compound; space group; method; remark; formation energy [eV/atom]; measured
V2AlC MAX phase; P63/mmc; DFT-LDA; doubtful: it includes the strain energy of another functional's geometry; -0.56; formation enthalpy -188 kJ/mol (give or take 0.037, at 298 K, from a reaction's equilibrium temperature)